DFT results

- CuAgCl<sub>2</sub> [P-4m2], pressure: 2 GPa: GFN1-xTB (tight binding) (remark: doubtful: it relaxed to a cell whose proportions differ from the given one's by over 8%; without LO-TO splitting) highest zone-center phonon 254 cm⁻¹
- SnTiSi<sub>2</sub>O<sub>8</sub> [Cmmm]: PBE (remark: without LO-TO splitting) highest zone-center phonon 818 cm⁻¹
- Sn<sub>2</sub>LiAg<sub>3</sub>H<sub>4</sub> [C2]: PET-OMat-S (machine-learned potential) (remark: without LO-TO splitting) highest zone-center phonon 1449 cm⁻¹
- fluorite-type LuH<sub>2</sub> [Fm-3m], (001) in-plane biaxial strain of -3%: WC (remark: without LO-TO splitting) highest zone-center phonon 1261 cm⁻¹; vs measured: unstrained LuH2 (Fm-3m): highest zone-centre phonon = 1200 cm⁻¹ (powder, Raman spectroscopy)
- NbMoN<sub>2</sub> [P-3m1]: PET-OMAD-S (machine-learned potential) (remark: without LO-TO splitting) highest zone-center phonon 584 cm⁻¹
- rock-salt TiN [Fm-3m]: PBE (remark: without LO-TO splitting) highest zone-center phonon 506 cm⁻¹
- Li<sub>3</sub>Pb [Fm-3m]: PBE (remark: without LO-TO splitting) highest zone-center phonon 335 cm⁻¹
- Al<sub>4</sub>P<sub>2</sub>AsSb [Pmm2], pressure: 8 GPa: PBEsol (remark: without LO-TO splitting) highest zone-center phonon 460 cm⁻¹